Calculated properties

[vdW-DF-cx] NbS2 (niobium disulphide) in P-3m1, no. 164: density of states within about 0.2 eV of the Fermi energy = 0.556 states/eV per atom, average band velocity magnitude at EF = 4.734 10⁵ m/s, modulus of rigidity (Hill average) = 40.73 GPa, Young's modulus E in the Hill approximation = 96.90 GPa, stiffness matrix element C11 = 173.3 GPa, stiffness matrix element C12 = 35.42 GPa
[DFT-PBE] GeSiO4 in P2_1, no. 4: cell length a = 5.045 angstrom, unit-cell edge length b = 8.525 angstrom, c lattice constant = 5.157 angstrom, mass per unit volume = 2.828 g/cm3, mean nearest-neighbour (NN) spacing = 1.646 angstrom, lattice angle β of the conventional cell = 119.3 degrees
[rVV10] Sn2Ge2SSe3 in Pm, no. 6, +1.5% biaxial strain in the (001) plane: calculated bandgap energy = 0.9 eV
[DFT-PBE] ZrNi2 in Fd-3m: volume per atom = 14 A^3/atom; vs measured: volume = 13.78 Å³/atom (diffraction)
[r2SCAN+D3(BJ)] AlB3N4 in Imm2, no. 44: volume per atom = 10 A^3/atom
[DFT-PBEsol] SrYCoO4 in Cmmm, Amm2 order with 67% unlike pairs (remark: doubtful): density of states within about 0.4 eV of the Fermi energy = 0.358 states/eV per atom, electron spin polarization in an energy window around EF = -16.14 %, highest spin magnetic moment among all atomic sites = 0.225 μB
[DFT (LDA)] TaMo2 in Fmmm, no. 69, on the lattice of WMo2: density of states within about 0.2 eV of the Fermi energy = 0.513 states/eV per atom, average band velocity magnitude at EF = 7.797 10⁵ m/s
[PET-MAD-S 1.6 (machine-learned potential)] La2BiF2Cl in P4mm, no. 99 (remark: doubtful: the cell is unstable against strain in DFT): modulus of rigidity (Hill average) = 15.14 GPa, Young's modulus E in the Hill approximation = 42.38 GPa, stiffness matrix element C11 = 107.5 GPa, stiffness matrix element C12 = 43.75 GPa, stiffness matrix element C13 = 62.42 GPa, stiffness matrix element C33 = 83.96 GPa
[PBE0@PBE] tetragonal tungstic oxide in P4/nmm, no. 129, -1% biaxial strain in the (100) plane: calculated minimum direct energy gap = 2.831 eV; vs measured: unstrained WO3 (P21/c): smallest direct gap = 3.5 eV (direct optical gap, photoelectrochemical)
[PET-MAD-S 1.6+D3(BJ) (machine-learned potential)] Cd2ZnCl6 in P-3m1, no. 164: ΔHf = -1.4 eV/atom
[rev-vdW-DF2] W4PBr in P4mm, no. 99, on the lattice of W4PI: density of states within about 0.2 eV of the Fermi energy = 0.673 states/eV per atom
[DFT-r2SCAN] Pb2HfTiO6 in P4/mmm, no. 123 (remark: doubtful): electron effective mass m* = 0.81 m₀
[DFT-PBEsol] PbSrTi2O6 in P4mm, no. 99: mass per unit volume = 6.724 g/cm3, mean nearest-neighbour (NN) spacing = 2.055 angstrom, cell length a = 3.898 angstrom, c lattice constant = 7.906 angstrom, average Pb-site bond length (12 nearest neighbors) = 2.791 angstrom
[DFT-PBEsol] SrRu2As2 in I4/mmm, no. 139, -3% uniaxial strain along [100]: density of states within about 0.2 eV of the Fermi energy = 0.376 states/eV per atom, strain energy per atom = 7.946 meV atom⁻¹, uniaxial tensile stress (negative in compression) = -4.052 GPa
[DFT-PBE] NiFe in P4/nmm, no. 129, started as P4/nmm: ΔHf = 0.0 eV/atom
[DFT-r2SCAN] Ni6Si2Ge in P-6, no. 174, at 5 GPa: volume per atom = 11 A^3/atom